With DFT (r2SCAN), we obtain for Zr(TeO3)2 (P21/c) (remark: without LO-TO splitting) a maximum zone-center phonon frequency (no LO-TO splitting) of 875 cm-1. With DFT (r2SCAN), we obtain for Sr2Si3O8 (P21/c) a self-trapping energy of the electron polaron of 0.51 eV and an energy of the self-trapped electron level below the conduction band edge of 3.55 eV. Calculations on niobium tungsten rhenium nitride (Nb2WRe5N12) (#38) with DFT (r2SCAN) yield a ΔE vs. competing phases of 19 meV atom⁻¹ and a N(E_F) of 0.34 per eV per atom. With DFT (r2SCAN), we obtain for hafnium titanium oxide (Hf2TiO6) (#60) a net spin moment of 0.00 μ_B/atom. With DFT (r2SCAN), we obtain for hafnium vanadium oxide (Hf4V2O13) (#15) a formation enthalpy of -3.27 eV atom⁻¹. Calculations on HgIn2(P2S6)2 (P2) with r2SCAN+rVV10 yield a formation enthalpy of -0.43 eV atom⁻¹. With hybrid DFT (HSE06), we obtain for lithium indium tin nitride (LiInSn2N4) (#121) a formation enthalpy of 0.02 eV atom⁻¹. Calculations on scandium tin oxide (Sc4Sn3O12) (#2) with DFT (r2SCAN) yield a rigidity modulus of 84 GPa and an elastic modulus of 220 GPa. Calculations on zinc beryllium platinum telluride (Zn23Be8PtTe32) (#111) with HSEsol yield a mean atomic volume of 26.2 Å³/atom. Calculations on Cu4Se5S (Pmmn) with DFT (r2SCAN) yield a density ρ of 5.86 g/cm3, a ΔE vs. competing phases of 71 meV atom⁻¹, an atomisation energy per atom of 3.23 eV atom⁻¹ and a N(E_F) of 0.64 per eV per atom. Calculations on LaZn3Al2 intermetallic (#65) with DFT (r2SCAN) yield a rigidity modulus of 49 GPa and an elastic modulus of 122 GPa. Calculations on thallium niobium oxide (Tl2Nb4O11) (#5) with r2SCAN+rVV10 yield a bulk modulus of 76 GPa. Calculations on the (11-20) Cd3Te2S surface (#156) with DFT (r2SCAN) yield a valence band maximum below the vacuum level of 5.64 eV. Calculations on ZrVNi4 (F-43m) with DFT (r2SCAN) (remark: the magnetic order is undecided) yield a maximum local magnetic moment of 2.19 μB, a magnetic polarization J of 0.00 T, an absolute spin polarisation at the Fermi level of 0.00 % and an E(lowest non-FM order) − E(FM) of -2 meV per magnetic atom. Calculations on Ga(NH2)F2 (Cc) with DFT (r2SCAN) yield an average electron effective mass of 0.47 m_0. Calculations on Hf9C6Sb2 (C2/m) with DFT (r2SCAN) yield a density ρ of 11.55 g/cm3, a ΔE vs. competing phases of 36 meV atom⁻¹, an atomisation energy per atom of 7.27 eV atom⁻¹ and a N(E_F) of 0.33 per eV per atom. With DFT (r2SCAN), we obtain for Ba2HfZrPd4 intermetallic (#123) a formation enthalpy of -0.55 eV atom⁻¹. With DD-r2SCANH, we obtain for Sm2Zr2O5SeS (#107) (remark: 4f levels left out) a calculated E_g of 3.68 eV. With r2SCAN+rVV10, we obtain for the (31-42) Tl3AsSe3 surface (#160) a specific surface energy of 0.29 J m⁻². With hybrid DFT (HSE06), we obtain for Bi4Te3Se3 (R3m) a calculated E_g of 0.63 eV. With DFT (r2SCAN), we obtain for BaSr4O5 (P-3m1) a bulk modulus of 89 GPa. With DFT (r2SCAN), we obtain for Mg2Zn2TeS3 (#115) a rigidity modulus of 25 GPa and an elastic modulus of 66 GPa. With DFT (r2SCAN), we obtain for Hf3BN (#11) a density ρ of 12.91 g/cm3, a ΔE vs. competing phases of -9 meV atom⁻¹, an atomisation energy per atom of 7.22 eV atom⁻¹ and a N(E_F) of 0.49 per eV per atom. With DFT (r2SCAN), we obtain for SrPb2NdGaTi3O12 (#1) a ΔE vs. competing phases of 31 meV atom⁻¹. With DFT (r2SCAN), we obtain for hafnium indium boride (Hf5In2B8) (#164) a mean atomic volume of 12.4 Å³/atom. With hybrid DFT (HSE06), we obtain for BiB3O6 (C2) a calculated E_g of 5.19 eV. Experimentally, it has a band gap of 4.55 eV (single crystal). Calculations on the (101) surface of Co3B (Pnma) with DFT (r2SCAN) yield a specific surface energy of 2.61 J m⁻². With DFT (r2SCAN), we obtain for scandium germanide (ScGe) (#63) a formation enthalpy of -0.79 eV atom⁻¹. With DFT (r2SCAN), we obtain for a (100)-oriented surface of rhodium palladium arsenide (RhPd2As6) (#14) (remark: on the first side of (100), with the saddle 0.17 eV below the gas) a DFT-r2SCAN reaction barrier for H2S dissociation starting from the free molecule and clean surface of 0.00 eV. With r2SCAN+rVV10, we obtain for potassium titanium antimonide (KTi6Sb8) (#191) a mean atomic volume of 25.2 Å³/atom. With DFT (r2SCAN), we obtain for a (100)-oriented surface of manganese scandium molybdenum oxide (MnSc2Mo2O12) (#60) a specific surface energy of 0.39 J m⁻². With DFT (r2SCAN), we obtain for strontium scandium tungsten nitride (Sr2ScW2N6) (#139) a bulk modulus of 165 GPa.